Simulation summary

compound & space group & case & method & V/N [Å³ per atom] & lab value \\
\hline
beta-MgCl2 & P-3m1 & +0.5% biaxial strain in the (0001) plane & PBEsol+D3(BJ) & 21 & unstrained MgCl2 (P-3m1): volume 22.68 Å³/atom (diffraction) \\
21R-silicon carbide & R3m & - & PET-OMAD-S (machine-learned potential) & 10 & SiC (P3m1): volume 10.35 Å³/atom (diffraction) \\
Gd₅AgS₈ & I4̄ & - & PBE+U & 21 & - \\
Ge2BiSbTe5 & R3m & - & r²SCAN+rVV10 & 31 & - \\
CrTeMoO₉ & Amm2 & - & SevenNet-l3i5 (machine-learned potential) & 14 & - \\
PdCuNiSn & Pmm2 & - & DFT-PBE & 15 & - \\
NiZnSn₂ & P3̄m1 & -2% biaxial strain in the (0001) plane & DFT (LDA) & 18 & - \\
WMoO6 & P4/nmm & - & DFT-PBE & 14 & - \\
magnesium oxide & P4₂/mnm & - & LAK & 12 & MgO (Fm-3m): volume 9.33 Å³/atom (diffraction) \\
LaLuNb₂O₈ & C2 & - & MACE-MPA-0+D3(BJ) (machine-learned potential) & 13 & - \\
ordered Ge₀.₅Si₁.₅C₃ & R3m & at 1 GPa & rev-vdW-DF2 & 10 & - \\
L10 FeNi & P4/mmm & -3% uniaxial strain along [110] & DFT-PBE & 11 & unstrained FeNi (P4/mmm): volume 11.49 Å³/atom (diffraction) \\
Ni₃Sb & Pm3̄m & - & MACE-MPA-0 (machine-learned potential) & 13 & Ni3Sb (Pmmn): volume 13.02 Å³/atom (diffraction) \\
ordered Sc₀.₅In₀.₅N & P4/mmm & +2% uniaxial strain along [001] & PBE+D3(BJ)-ATM & 12 & - \\
simple cubic bismuth & - & - & rSCAN & 35 & Bi (R-3m): volume 35.39 Å³/atom (diffraction) \\
Fe₅Ni & Cmmm & +1.5% biaxial strain in the (001) plane & DFT-PBE & 12 & - \\